Simulation summary

formula, space group, case, experimental value, method, remark, result
SrPbNb2O6, P4/mmm, -, -, optB88-vdW, doubtful: it includes the strain energy of another functional's geometry, formation energy -2.80 eV/atom
TiSeTe, R3m, -, -, r2SCAN meta-GGA, -, calculated smallest direct gap 0.568 eV
ErCo2Ge, Pnma, -, -, DFT (PBE), -, formation energy -0.40 eV/atom
MgZnSn2O6, R3, -, -, SevenNet-0 (machine-learned potential), -, shear modulus (Hill average) 51.08 GPa; Young's modulus (Hill average) 136.9 GPa; elastic constant C11 254.9 GPa; elastic constant C12 124.9 GPa; elastic constant C13 89.04 GPa; elastic constant C33 194.2 GPa
indium oxide (In2O3), Pbca, (001) in-plane biaxial strain of -3%, unstrained In2O3 (R-3c): volume = 12.61 Å³/atom (diffraction), DFT (PBE), -, volume 12.7 Å³/atom
LaH2F, P6/mmm, "ε_[11-20] = -2%, uniaxial", -, DFT (PBEsol), -, calculated band gap 2.33 eV
trizinc diantimonide (Zn3Sb2), Pn-3m, -, -, r2SCAN meta-GGA, doubtful, density of states within about 0.2 eV of the Fermi level 0.239 states/eV per atom
GeSi3, R3m, -, "Si0.75Ge0.25 (diamond-type random alloy, Fd-3m): highest zone-centre phonon = 502 cm⁻¹ (film, 300 K, Raman scattering)", DFT (PBE), without LO-TO splitting, highest zone-center phonon frequency 482 cm-1
TaPtS4, -, "ultrathin sheet, isotropic in-plane strain of +3%", -, DFT (PBE), -, work function 5.34 eV
ordered Cd0.5Mg0.5, P-6m2, -, Cd0.5Mg0.5 (Pmma): volume = 21.31 Å³/atom (diffraction), DFT (PBEsol), -, volume 21.0 Å³/atom
pyrochlore AgTaO3, Fd-3m, +1.2% biaxial strain in the (110) plane, -, DFT (PBEsol), -, calculated band gap 0.80 eV
FeSb2S4, Pnma, at 3 GPa, -, B3LYP, "doubtful: the step to a band edge, which was taken from another method's bands, may not hold here", calculated band gap 1.58 eV